Computed values

Compound  Space group  Case  observed  Functional  Result
monoclinic Nb8Ni3Ru  C2/m  (001) plane strained biaxially by -2%  -  N12  volume 15 Å³/atom
trigonal GeSi6C  P3m1  same cell size and shape as SnSi6C  -  AM05  density of states within about 0.2 eV of the Fermi level 0.085 states/eV per atom
Eu2Ag2Al  Immm  -  -  r²SCAN  lowest optical phonon at the zone centre (negative if imaginary) 72.18 cm⁻¹
cubic Hf3Sn  Pm-3m  same cell size and shape as Ti3Sn  -  PBEsol+SOC  lowest optical phonon at the zone centre (negative if imaginary) 158.9 cm⁻¹
rhombohedral NaLiSn2Br6  R3  -  -  PBEsol  density 4.091 g/cm³; mean distance to the nearest neighbour 2.789 Å; lattice constant a 7.329 Å; lattice constant c 19.55 Å; mean distance from the Br site to its 4 nearest neighbours 2.909 Å
Ge2Si3C2  R3m  -  -  r2SCAN+SOC  density of states within about 0.4 eV of the Fermi level 0.124 states/eV per atom
rhombohedral SrMgBr2  R-3m  -  -  r2SCAN-L  hole mass (harmonic mean over directions) 0.494 m_e
tetragonal ordered HgS0.6Te0.4  I-4m2  -  -  PBEsol  shear modulus (Hill average) 13.91 GPa; Young's modulus (Hill average) 38.29 GPa; elastic constant C11 78.71 GPa; elastic constant C12 33.56 GPa; elastic constant C13 45.68 GPa; elastic constant C33 57.98 GPa
tetragonal Ti2WIn  P4/mmm  -  -  HSE06  density of states within about 0.2 eV of the Fermi level 0.428 states/eV per atom; mean Fermi velocity 4.641 10⁵ m/s
Cd2La2Sb2N  I4/mmm  -  -  PBEsol  bulk modulus 61 GPa
BaMg2AgGe  I4mm  -  -  PBEsol  density of states within about 0.2 eV of the Fermi level 0.439 states/eV per atom; Drude plasma energy (mean over directions) 4.040 eV; Drude plasma energy (in the basal plane) 3.757 eV; Drude plasma energy (along c) 4.553 eV; resistivity times mean free path, ρλ (mean over directions) 18.74 10⁻¹⁶ Ω m²; resistivity times mean free path, ρλ (in the basal plane) 19.23 10⁻¹⁶ Ω m²
monoclinic CuBr3  C2/m  -  -  r2SCAN+D3(BJ)  density 5.093 g/cm³; mean distance to the nearest neighbour 2.430 Å; lattice constant a 6.274 Å; lattice constant b 11.06 Å; lattice constant c 5.916 Å; β of the conventional cell 105.5 °
PdAg  Fd-3m  -  -  PBEsol  phonon-limited resistivity at 300 K 4 μΩ cm
Rb3RhH6  Fm-3m  -2.4% uniaxial strain along [110]  -  r²SCAN  density 3.732 g/cm³; mean distance to the nearest neighbour 2.038 Å; shortest distance from H to its first shell of neighbours 1.662 Å; longest distance from H to its first shell of neighbours 1.666 Å; mean transverse strain 0.681 %
cubic MoFeCoSi  F-43m  -  -  PBEsol+SOC  density of states within about 0.2 eV of the Fermi level 0.798 states/eV per atom; largest spin moment on one atom 1.189 μB; largest orbital moment on one atom, in size 0.043 μB
rhombohedral Ba6MgZnO8  R32  -  -  r2SCAN+rVV10  volume 18 Å³/atom
hexagonal YFI2  P63/mmc  (11-20) plane strained biaxially by -3%  -  LDA  computed band gap 2.3 eV
tetragonal TaZn3  P4/mmm  -  -  HSE06  bulk modulus 118 GPa
cubic Ni2AlSi  Fm-3m  -  -  TM  volume 11 Å³/atom
trigonal NaRhSe2  P-3m1  -  -  LDA+SOC  hole mass (harmonic mean over directions) 1.540 m_e
tetragonal Zn2SnTe4  I-4  -  -  r2SCAN+D3(BJ)  mean electron mass 0.34 m_e
tetragonal CaS3 (calcium trisulfide)  P-421m  -  -  PET-OMAD-S (machine-learned potential)  bulk modulus 52 GPa
BaInSb  Cmc21  -  -  PBEsol  highest zone-centre vibration of the computed cell 134.9 cm⁻¹
zinc-blende beryllium monosulfide  F-43m  -  -  MACE-MPA-0 (machine-learned potential)  volume 14 Å³/atom
hexagonal TiTaInC  P-6m2  -  -  PBEsol  volume 15 Å³/atom
orthorhombic VIrO4  Cmmm  -  -  PBEsol  lowest optical phonon at the zone centre (negative if imaginary) -64.02 cm⁻¹
rhombohedral Ta2B (ditantalum boride)  R3m  -  Ta2B (I4/mcm): volume 13.56 Å³/atom (diffraction)  PBEsol  volume 14 Å³/atom
rhombohedral Ir3Au  R-3m  (0001) plane strained biaxially by +1%  -  r²SCAN  density of states within about 0.2 eV of the Fermi level 0.883 states/eV per atom; mean Fermi velocity 5.441 10⁵ m/s; energy relative to the unstrained cell 5.705 meV/atom; mean in-plane stress, positive in tension 5.846 GPa
rhombohedral Cu2MoBr6  R-3  under biaxial strain of +2.4% in the (0001) plane, other dimensions fixed  -  HSEsol  net moment 0.2 μB/atom
tetragonal Ca2IrInN  P4/mmm  -  -  LDA  volume 19 Å³/atom
KTaO3  Pm-3m  +2% uniaxial strain along [111]  unstrained KTaO3 (Pm-3m): volume 12.69 Å³/atom (298 K, diffraction)  PET-OMAD-S (machine-learned potential)  volume 13 Å³/atom
cubic TaAgCo4  F-43m  -  -  PET-OMat-S (machine-learned potential)  energy of formation 0.0 eV/atom